How well do first-principles methods describe NiP4O11 (P21/c)?

### Volume
| source | value | notes |
|---|---|---|
| experiment | 12.85 Å³/atom | 299 K, diffraction |
| r2SCAN+U+rVV10 | 12.59 Å³/atom | calculated |
| r2SCAN+U | 13 Å³/atom | calculated |